Simulation summary

pyrite-type magnesium ditelluride, +1.5% biaxial strain parallel to (111), zero out-of-plane strain
functional: rSCAN
calculated energy gap: 1.38 eV

Cd3PbS3Se [P3m1]
functional: DFT-LDA
calculated energy gap: 0.93 eV

PbMg5S3Se3 [Cm], at 8 GPa
functional: HSE06@PBE
calculated energy gap: 2.34 eV

Pb2ZnI6 [P3m1], on the lattice of Pb2CdI6
functional: HSE06@PBE
calculated energy gap: 2.17 eV

In5PSb4 [No. 160]
functional: SCAN
calculated energy gap: 0.00 eV

MgZnO2 [No. 31], +1.6% (001) biaxial strain
functional: PBEsol+D3(BJ)
calculated energy gap: 1.73 eV
experimental value: MgZnO2 (alloy, P63mc): band gap 4.5 eV (film)

In4Al2Sb2PN3 [No. 6], using the Ga4Al2Sb2PN3 cell parameters
functional: DFT (PBEsol)
calculated energy gap: 0.00 eV

Li2TiMoO6 [No. 146], using the Li2ZrMoO6 cell parameters
functional: HSE06 hybrid DFT
calculated energy gap: 4.49 eV

AuIn4 [Ccce], +1% biaxial strain in the (010) plane
functional: SCAN
calculated energy gap: 0.00 eV

AlTaO4 [Cm], Cm order with 50% unlike pairs
functional: r2SCAN meta-GGA
calculated energy gap: 4.02 eV

InB5N4P2 [No. 8]
functional: r2SCAN meta-GGA
calculated energy gap: 0.00 eV

half-Heusler HfNiSn [F-43m]
functional: DFT (PBEsol)
calculated energy gap: 0.40 eV
experimental value: band gap 0.49 eV (roughly, above 200 K, from the activation of conduction, on a single crystal)

löllingite (iron diarsenide)
functional: DFT (PBE)
calculated energy gap: 0.26 eV
experimental value: band gap 0.2 eV (marcasite, single crystal, electrical resistivity)

B1 lead sulphide
functional: GW (G₀W₀@PBE)
calculated energy gap: 0.62 eV
experimental value: band gap 0.41 eV (powder, diffuse reflectance)

ScBN2 [R32], at 12 GPa
functional: DFT-LDA
calculated energy gap: 0.00 eV

CuCo4AlSe8 [F-43m]
functional: PBE0
calculated energy gap: 1.79 eV

Zn3S2Se [No. 119], -1.5% (001) biaxial strain
functional: HSE06@PBE
calculated energy gap: 2.86 eV

Hf2ZrTiO8 [No. 35], -2% uniaxial deformation along [100]
functional: DFT (PBE)
calculated energy gap: 2.51 eV

Cd2ZnCl6, sheet, +3.6% biaxial strain in its plane
functional: HSE06 hybrid DFT
calculated energy gap: 5.64 eV

GaB3P4 [No. 215]
functional: revTPSS
calculated energy gap: 0.35 eV

WTiSSe3 [P3m1], -3% biaxial strain in the (0001) plane
functional: DFT (PBEsol)
calculated energy gap: 0.00 eV

Ag5CuSn2 [No. 6], +1.5% uniaxial deformation along [100]
functional: DFT (PBE)
calculated energy gap: 0.00 eV

Nb2CN [No. 166]
functional: vdW-DF
calculated energy gap: 0.00 eV

In2TeP [No. 74]
functional: r2SCAN meta-GGA
calculated energy gap: 0.00 eV